Computed values

We ran GGA-PBE on Pb7 S2 Se5 (#12) (remark: doubtful) and found that its conduction-band effective mass is 0.15 m0.
We ran GGA-PBE on rutile TiO2 (+1.5% biaxial strain parallel to (001)) (remark: doubtful) and found that its conduction-band effective mass is 0.83 m0. In experiments on unstrained TiO2 (anatase, I41/amd), the electron mass is 1 m_e (approximate).
We ran PBEsol+D3 on ordered Mg0.25Zn0.75O (#156) (-0.8% biaxial strain parallel to (0001)) and found that its conduction-band effective mass is 0.21 m0.
When hexagonal ZnS (uniaxial strain ∥ [11-20]: -1.2%) is calculated with GGA-PBEsol, the conduction-band effective mass is 0.17 m0. Measurements on unstrained ZnS (P63mc) find an electron mass of 0.28 m_e (experimental value quoted from Madelung's 1992 compilation).
We ran PBE+D3(BJ) on Al1 B6 N7 (#42) and found that its conduction-band effective mass is 0.55 m0.
We ran r²SCAN on InScO3 (P3m1) and found that its conduction-band effective mass is 0.37 m0.
We ran GGA-PBE on SnSi2O6 (C222) and found that its conduction-band effective mass is 0.63 m0.
When O5 Si1 W1 (#6) is calculated with GGA-PBEsol, the conduction-band effective mass is 4.87 m0.
When O6 Pb1 Sr1 Zr2 (#123) is calculated with optB88-vdW (remark: doubtful), the conduction-band effective mass is 0.87 m0.
We ran GGA-PBEsol on TaVO5 (P21/m) (-3% biaxial strain in the (010) plane) (remark: doubtful) and found that its conduction-band effective mass is 3.81 m0.
When O6 Pb1 Pt2 Sr1 (#187) is calculated with LAK, the conduction-band effective mass is 0.76 m0.
When Mo1 Se1 Te1 (#187) (+2.25% biaxial strain parallel to (0001)) is calculated with rev-vdW-DF2 (remark: doubtful: the gap is so narrow that the bands may be inverted), the conduction-band effective mass is 0.66 m0.
When In2 O7 Si2 (#12) ((001) biaxial strain, ε∥ = +2%, ε⊥ = 0) is calculated with mBJ, the conduction-band effective mass is 0.44 m0.
We ran GGA-PBEsol on ordered In0.2Ga0.8P (#160) (at 1 GPa) and found that its conduction-band effective mass is 0.19 m0.
We ran GGA-PBE on Ca4 O6 Pd1 (#167) (-1.2% biaxial strain parallel to (0001)) and found that its conduction-band effective mass is 1.72 m0.
When ordered Na0.25Li1.75O (#215) is calculated with PBE+D2, the conduction-band effective mass is 0.78 m0.
When Cd5 Hg1 S6 (#156) is calculated with GLLB-SC, the conduction-band effective mass is 0.15 m0.
We ran GGA-PBEsol on MnZnO3 (R32) (remark: doubtful) and found that its conduction-band effective mass is 3.08 m0.
When layered Li2MnO3 (C2/m) (-1.5% biaxial strain in the (001) plane) is calculated with vdW-DF (remark: doubtful), the conduction-band effective mass is 3.71 m0.
When Ge2 N4 Si1 (#9) (-0.5% biaxial strain parallel to (001)) is calculated with GGA-PBEsol, the conduction-band effective mass is 0.30 m0.
We ran r²SCAN on ordered ScIn0.5Ga0.5O3 (#187) and found that its conduction-band effective mass is 0.43 m0.
When Li2 Mo1 O6 Zr1 (#146) (at 7.5 GPa) is calculated with GGA-PBEsol (remark: doubtful), the conduction-band effective mass is 1.42 m0.
We ran GGA-PBE on Al2 Lu1 O6 Y1 (#164) (-0.8% biaxial strain parallel to (0001)) (remark: doubtful) and found that its conduction-band effective mass is 0.38 m0.
We ran rev-vdW-DF2 on ordered GeS0.5Se0.5 (#31) (+1.6% biaxial strain parallel to (010)) (remark: doubtful) and found that its conduction-band effective mass is 0.28 m0.
When Rb3NbO8 (I-42m) (-1% biaxial strain in the (100) plane) is calculated with r²SCAN, the conduction-band effective mass is 2.30 m0.
When ordered MoS0.25Se1.75 (#8) (at 3 GPa) is calculated with GFN1-xTB (tight binding) (remark: doubtful), the conduction-band effective mass is 0.91 m0.
We ran r²SCAN on Ba1 Hf1 O6 Sn1 Sr1 (#47) (uniaxial strain ∥ [010]: +0.8%) and found that its conduction-band effective mass is 0.36 m0.
We ran GGA-PBE on SnGe4Si7 (Cm) (+1.5% uniaxial strain along [010]) and found that its conduction-band effective mass is 0.13 m0.
When Cl2 O1 Sr2 (#65) is calculated with GGA-PBE, the conduction-band effective mass is 0.55 m0.
We ran GGA-PBE on C6 Si5 Zr1 (#156) and found that its conduction-band effective mass is 0.33 m0.
When ordered AlP0.75As0.25 (#160) is calculated with GGA-PBEsol, the conduction-band effective mass is 0.32 m0.
When columbite MgNb2O6 is calculated with GGA-PBEsol (remark: doubtful), the conduction-band effective mass is 5.88 m0.